Computed values

| Formula | Symmetry | Case | measured | Theory | Remark | Result |
|---|---|---|---|---|---|---|
| LiBGeO4 | I-4, #82 | - | - | PET-MAD-S 1.6 (machine-learned potential) | - | direction-averaged lattice contribution to the thermal conductivity at 300 K 19.68 W/(m·K); lattice thermal conductivity perpendicular to the c axis at 300 K 19.35 W/(m·K); c-axis phonon thermal conductivity κ_ph at T = 300 K 20.35 W/(m·K); directionally averaged lattice thermal conductivity at 300 K without isotope scattering 20.53 W/(m·K) |
| antifluorite Li2Se | - | at 8 GPa | - | PET-OMat-S+D3(BJ) (machine-learned potential) | - | direction-averaged lattice contribution to the thermal conductivity at 300 K 32.79 W/(m·K); directionally averaged lattice thermal conductivity at 300 K without isotope scattering 40.90 W/(m·K) |
| zinc aluminum selenide ZnAl2Se4 | Fd-3m, #227 | - | - | PET-OMat-S+D3(BJ) (machine-learned potential) | - | direction-averaged lattice contribution to the thermal conductivity at 300 K 8.359 W/(m·K); directionally averaged lattice thermal conductivity at 300 K without isotope scattering 8.605 W/(m·K) |
| cubic SrF2 | - | (001) in-plane biaxial strain of -2.4% | unstrained SrF2 (Fm-3m): thermal conductivity 9.035 W/(m K) (300 K); unstrained SrF2 (cubic, Fm-3m): thermal conductivity 8.3 W/(m K) (single crystal, 300 K) | PET-OMat-S (machine-learned potential) | - | direction-averaged lattice contribution to the thermal conductivity at 300 K 8.887 W/(m·K); lattice thermal conductivity perpendicular to the c axis at 300 K 8.533 W/(m·K); c-axis phonon thermal conductivity κ_ph at T = 300 K 9.594 W/(m·K); directionally averaged lattice thermal conductivity at 300 K without isotope scattering 8.900 W/(m·K) |
| rock salt LiCl | Fm-3m, #225 | at 2 GPa | - | GGA-PBEsol | doubtful | direction-averaged lattice contribution to the thermal conductivity at 300 K 7.393 W/(m·K); directionally averaged lattice thermal conductivity at 300 K without isotope scattering 7.620 W/(m·K) |
| zinc blende AlP | - | at 1.5 GPa | AlP (sphalerite, F-43m) at ambient pressure: thermal conductivity 92 W/(m K) (300 K) | GGA-PBEsol | - | direction-averaged lattice contribution to the thermal conductivity at 300 K 88.05 W/(m·K); directionally averaged lattice thermal conductivity at 300 K without isotope scattering 88.05 W/(m·K) |
| zinc blende CdS | F-43m, #216 | - | CdS (wurtzite, P63mc): thermal conductivity 0.16 W/(cm K) (298 K) | GGA-PBEsol | - | direction-averaged lattice contribution to the thermal conductivity at 300 K 15.82 W/(m·K); directionally averaged lattice thermal conductivity at 300 K without isotope scattering 16.70 W/(m·K) |
| indium aluminum phosphide InAlP2 | P-4m2, #115 | uniaxial strain ε = -1.2% along [100] | - | PET-OMat-S (machine-learned potential) | - | direction-averaged lattice contribution to the thermal conductivity at 300 K 33.87 W/(m·K); lattice thermal conductivity perpendicular to the c axis at 300 K 37.87 W/(m·K); c-axis phonon thermal conductivity κ_ph at T = 300 K 25.87 W/(m·K); directionally averaged lattice thermal conductivity at 300 K without isotope scattering 33.96 W/(m·K) |
| Cd2SSe | P3m1, #156 | - | - | PET-OMat-S (machine-learned potential) | - | direction-averaged lattice contribution to the thermal conductivity at 300 K 9.439 W/(m·K); lattice thermal conductivity perpendicular to the c axis at 300 K 9.048 W/(m·K); c-axis phonon thermal conductivity κ_ph at T = 300 K 10.22 W/(m·K); directionally averaged lattice thermal conductivity at 300 K without isotope scattering 9.671 W/(m·K) |
| hexagonal diamond Si | P6_3/mmc, #194 | at 2 GPa | Si (Fd-3m) at ambient pressure: thermal conductivity 150 W/(m K) (bulk); Si (diamond, Fd-3m) at ambient pressure: thermal conductivity 1.5 W/(cm K) | PET-OMat-S (machine-learned potential) | - | direction-averaged lattice contribution to the thermal conductivity at 300 K 111.4 W/(m·K); lattice thermal conductivity perpendicular to the c axis at 300 K 113.5 W/(m·K); c-axis phonon thermal conductivity κ_ph at T = 300 K 107.1 W/(m·K); directionally averaged lattice thermal conductivity at 300 K without isotope scattering 117.2 W/(m·K) |
| zinc-blende BP | F-43m | - | thermal conductivity 500 W/(m K) (cubic, 298 K) | PET-MAD-S 1.6 (machine-learned potential) | - | direction-averaged lattice contribution to the thermal conductivity at 300 K 452.8 W/(m·K); directionally averaged lattice thermal conductivity at 300 K without isotope scattering 498.9 W/(m·K) |
| B2SbP | P-4m2 | - | - | GGA-PBEsol | - | direction-averaged lattice contribution to the thermal conductivity at 300 K 185.8 W/(m·K); lattice thermal conductivity perpendicular to the c axis at 300 K 212.4 W/(m·K); c-axis phonon thermal conductivity κ_ph at T = 300 K 132.4 W/(m·K); directionally averaged lattice thermal conductivity at 300 K without isotope scattering 240.9 W/(m·K) |
| epsilon-FeSi | - | at 3 GPa | FeSi (P213) at ambient pressure: thermal conductivity 10.1 W/(m K) (293 K) | PET-OMAD-S (machine-learned potential) | - | direction-averaged lattice contribution to the thermal conductivity at 300 K 16.86 W/(m·K); directionally averaged lattice thermal conductivity at 300 K without isotope scattering 17.08 W/(m·K) |
| gallium arsenide GaAs | - | uniaxial strain ε = +1.5% along [001] | unstrained GaAs (F-43m): thermal conductivity 46 W/(m K) (300 K), thermal conductivity 46 W/(m K) (typical value); unstrained GaAs (zincblende, F-43m): thermal conductivity 44 W/(m K) (298 K) | GGA-PBEsol | - | direction-averaged lattice contribution to the thermal conductivity at 300 K 35.89 W/(m·K); lattice thermal conductivity perpendicular to the c axis at 300 K 35.44 W/(m·K); c-axis phonon thermal conductivity κ_ph at T = 300 K 36.78 W/(m·K); directionally averaged lattice thermal conductivity at 300 K without isotope scattering 36.61 W/(m·K) |
| Hf2N2S | P-3m1, #164 | at 3 GPa | - | PET-OMAD-S (machine-learned potential) | - | direction-averaged lattice contribution to the thermal conductivity at 300 K 17.23 W/(m·K); lattice thermal conductivity perpendicular to the c axis at 300 K 21.48 W/(m·K); c-axis phonon thermal conductivity κ_ph at T = 300 K 8.736 W/(m·K); directionally averaged lattice thermal conductivity at 300 K without isotope scattering 17.54 W/(m·K) |
| SiGeO4 | Cmmm, #65 | - | - | PET-OMat-S (machine-learned potential) | - | direction-averaged lattice contribution to the thermal conductivity at 300 K 42.29 W/(m·K); directionally averaged lattice thermal conductivity at 300 K without isotope scattering 43.98 W/(m·K) |
| indium phosphide InP | - | (001) in-plane biaxial strain of +0.75% | unstrained InP (F-43m): thermal conductivity 68 W/(m K) (300 K, handbook value), thermal conductivity 67 W/(m K) (298 K); unstrained InP (zincblende, F-43m): thermal conductivity 0.7 W/(cm K) (300 K) | PET-OMat-S+D3(BJ) (machine-learned potential) | - | direction-averaged lattice contribution to the thermal conductivity at 300 K 67.28 W/(m·K); lattice thermal conductivity perpendicular to the c axis at 300 K 66.91 W/(m·K); c-axis phonon thermal conductivity κ_ph at T = 300 K 68.01 W/(m·K); directionally averaged lattice thermal conductivity at 300 K without isotope scattering 67.97 W/(m·K) |
| magnesium zinc oxide MgZnO2 | P4/mmm, #123 | (110) in-plane biaxial strain of +1.6% | - | PET-MAD-S 1.6 (machine-learned potential) | - | direction-averaged lattice contribution to the thermal conductivity at 300 K 13.29 W/(m·K); lattice thermal conductivity perpendicular to the c axis at 300 K 14.67 W/(m·K); c-axis phonon thermal conductivity κ_ph at T = 300 K 10.54 W/(m·K); directionally averaged lattice thermal conductivity at 300 K without isotope scattering 13.57 W/(m·K) |
| cristobalite-like BPO4 | - | (100) in-plane biaxial strain of -1.5% | - | PET-OMAD-S+D3(BJ) (machine-learned potential) | - | direction-averaged lattice contribution to the thermal conductivity at 300 K 49.77 W/(m·K); lattice thermal conductivity perpendicular to the c axis at 300 K 52.58 W/(m·K); c-axis phonon thermal conductivity κ_ph at T = 300 K 44.16 W/(m·K); directionally averaged lattice thermal conductivity at 300 K without isotope scattering 50.03 W/(m·K) |